Calculated properties

GW (G₀W₀@PBEsol) run on Pt₃HgO₆ (Cmmm) finished: calculated band gap = 0.85 eV
SevenNet-l3i5 (machine-learned potential) run on ordered MgAl₀.₅Ga₁.₅O₄ (R-3m) finished: min. optical phonon freq. at Γ (imag. as negative) = 120.7 cm-1
GGA-PBE run on Pb4SSeTe2 (P2/m) (remark: doubtful) finished: electron effective mass m* = 0.14 mₑ
GGA-PBE run on vacancy-ordered double perovskite potassium hexabromoplatinate(IV) (Fm-3m), on the lattice of K2PtCl6 finished: min. optical phonon freq. at Γ (imag. as negative) = -33.93 cm-1
GGA-PBEsol run on zirconium monotelluride (F-43m) finished: V/N = 33.0 Å^3/atom [measured: ZrTe (P-6m2): volume 23.68 Å³/atom (diffraction)]
BLYP run on SnMoTe₄, two-dimensional structure finished: calculated band gap = 0.00 eV
GGA-PBEsol run on RuTa₃O₈ (R-3) finished: ρ_calc = 10.30 g/cm^3, mean NN distance = 2.022 Å, lattice parameter a = 7.108 Å, c lattice constant = 8.531 Å, avg. NN distance at the Ta site (6 neighbors) = 2.030 Å
GGA-PBE run on Cd₂ZnCl₆ (P-3m1) (remark: doubtful) finished: hole effective mass mh* harmonically averaged over directions = 1.725 mₑ